Simulation summary

With DFT-PBEsol, we obtain for F substituting for O in rutile GeO2 (space group P42/mnm) (under -1.6% of biaxial strain in the (001) plane, 6.25% F) a theoretical largest spacing between adjacent energy levels near the Fermi level of 1.244 eV and a theoretical energy gap between occupied and unoccupied states of 0.000 eV. When undoped GeO2 (rutile, P42/mnm) is measured, the optical gap is 5.35 eV (direct-allowed transition).

Calculations on Zn2SeTe (space group #160) with HSE06@PBE yield a theoretical largest spacing between adjacent energy levels near the Fermi level of 1.537 eV and a theoretical energy gap between occupied and unoccupied states of 1.537 eV. Measurements on ZnSe0.5Te0.5 (alloy, F-43m) find a band gap of 2.3 eV.

With DFT-PBE, we obtain for a neutral hydrogen interstitial defect in SiGe (space group #12) (36-atom supercell) a theoretical largest spacing between adjacent energy levels near the Fermi level of 0.211 eV and a theoretical energy gap between occupied and unoccupied states of 0.000 eV. In the lab, Si0.5Ge0.5 (alloy, amorphous) shows an optical gap of 1.43 eV (film, hydrogenated a-Si,Ge:H, about 50 at.% Ge, magnetron sputtered, Tauc plot).

Calculations on a neutral V vacancy in CsVBr3 (space group P63/mmc) (30-atom cell) with DFT-PBE (remark: not the ground state) yield a theoretical largest spacing between adjacent energy levels near the Fermi level of 0.550 eV and a theoretical energy gap between occupied and unoccupied states of 0.255 eV.

With HSEsol, we obtain for a vanadium atom occupying a cadmium lattice site in Cd2TeSe (space group #115) (1 in every 16 substituted) a theoretical largest spacing between adjacent energy levels near the Fermi level of 0.811 eV, a theoretical energy gap between occupied and unoccupied states of 0.398 eV, a net spin magnetization integrated over the cell of 3 μ_B and a largest atomic spin magnetic moment of 2.199 μ_B.

With DFT-PBEsol, we obtain for a neutral Si vacancy in Hf3Si3N8 (space group R3) (28-atom cell) a theoretical largest spacing between adjacent energy levels near the Fermi level of 1.414 eV and a theoretical energy gap between occupied and unoccupied states of 0.330 eV.

Calculations on Ge2Si (space group #156) with DFT-HSE06 yield a theoretical largest spacing between adjacent energy levels near the Fermi level of 1.095 eV and a theoretical energy gap between occupied and unoccupied states of 1.095 eV.

Calculations on a neutral oxygen vacancy (site 6 of 10) in In4AsPO10 (space group #1) (32-atom supercell) with HSEsol yield a theoretical largest spacing between adjacent energy levels near the Fermi level of 2.537 eV and a theoretical energy gap between occupied and unoccupied states of 2.537 eV.

With HSEsol, we obtain for a neutral Te vacancy (next to 6 Bi) in Bi4S3Te3 (space group P1) (30-atom cell) a theoretical largest spacing between adjacent energy levels near the Fermi level of 0.708 eV and a theoretical energy gap between occupied and unoccupied states of 0.708 eV. Measurements on undoped Bi2Te1.5S1.5 (alloy, R-3m) find a band gap of 0.2 eV (ARPES at 10-80 K).

Calculations on a neutral Si vacancy in SnSiO4 (space group P-421m) (24-atom cell) with DFT-HSE06 yield a theoretical largest spacing between adjacent energy levels near the Fermi level of 1.924 eV, a theoretical energy gap between occupied and unoccupied states of 0.370 eV, a net spin magnetization integrated over the cell of 4 μ_B and a largest atomic spin magnetic moment of 0.626 μ_B.

With HSE06@PBE, we obtain for In3GaAl2N6 (space group #156) a theoretical largest spacing between adjacent energy levels near the Fermi level of 1.221 eV and a theoretical energy gap between occupied and unoccupied states of 1.221 eV.

With DFT-PBE, we obtain for Cd substituting for Ga in GaN (space group P63mc) (under +4.5% of biaxial strain in the (0001) plane, 1 in 18) (remark: doubtful: the moment doesn't fit the electron count, so bands are partly filled on this k-mesh) a theoretical largest spacing between adjacent energy levels near the Fermi level of 0.995 eV and a theoretical energy gap between occupied and unoccupied states of 0.000 eV. In the lab, undoped GaN (2H, P63mc) shows a band gap of 3.39 eV (direct).

Calculations on a neutral zinc vacancy in MgZnO2 (space group #115) (32-atom supercell) with r2SCANh yield a theoretical largest spacing between adjacent energy levels near the Fermi level of 2.904 eV, a theoretical energy gap between occupied and unoccupied states of 0.237 eV, a net spin magnetization integrated over the cell of 2 μ_B and a largest atomic spin magnetic moment of 0.327 μ_B. In the lab, MgZnO2 (alloy, P63mc) shows a band gap of 4.5 eV (film).

Calculations on neutral vanadium on the strontium site in Sr2ScVO6 (space group #87) (30-atom supercell) with DFT-PBEsol yield a theoretical largest spacing between adjacent energy levels near the Fermi level of 1.537 eV and a theoretical energy gap between occupied and unoccupied states of 0.000 eV.

With PBE0@PBE, we obtain for rutile tin dioxide (space group #136) a theoretical largest spacing between adjacent energy levels near the Fermi level of 3.449 eV and a theoretical energy gap between occupied and unoccupied states of 3.449 eV. Experimentally, SnO2 (P42/mnm) has a band gap of 3.59 eV (rutile, direct forbidden).

With PBE0, we obtain for a tellurium atom occupying a bromine lattice site (site 2 of 2) in Cs2SnBr3I3 (space group #42) (1 in every 12 substituted) a theoretical largest spacing between adjacent energy levels near the Fermi level of 1.806 eV, a theoretical energy gap between occupied and unoccupied states of 1.806 eV, a net spin magnetization integrated over the cell of 1 μ_B and a largest atomic spin magnetic moment of 0.462 μ_B. In experiments on undoped Cs2SnBr3I3 (cubic, Fm-3m), the band gap is 1.43 eV.